crystal & space group & theory & cell volume per atom [A^3/atom] & experiment \\
\hline
CsSbS$_2$ & P2$_1$/c & r2SCAN0 & 34.0 & volume = 32.64 Å³/atom (diffraction) \\
zinc blende AlN & - & OFR2 & 10.5 & AlN (P63mc): volume = 10.43 Å³/atom (diffraction) \\